PBEsol predicts that Al₃AsSb₂ [I-4m2] (+3% [001] uniaxial strain) (remark: without LO-TO splitting) has a maximum zone-center phonon frequency (no LO-TO splitting) of 349 cm-1.

r2SCAN predicts that double perovskite barium zinc tungstate (remark: without LO-TO splitting) has a maximum zone-center phonon frequency (no LO-TO splitting) of 813 cm-1. As measured, it has a highest zone-centre phonon of 822 cm⁻¹ (powder, Raman).

HSE06 gives KCdSbCl6 [P312] (-1% biaxial strain in the (0001) plane) (remark: without LO-TO splitting) a maximum zone-center phonon frequency (no LO-TO splitting) of 252 cm-1.

PET-OMat-S (machine-learned potential) gives Cu4AgAl5 [P4/mmm] (remark: without LO-TO splitting) a maximum zone-center phonon frequency (no LO-TO splitting) of 265 cm-1.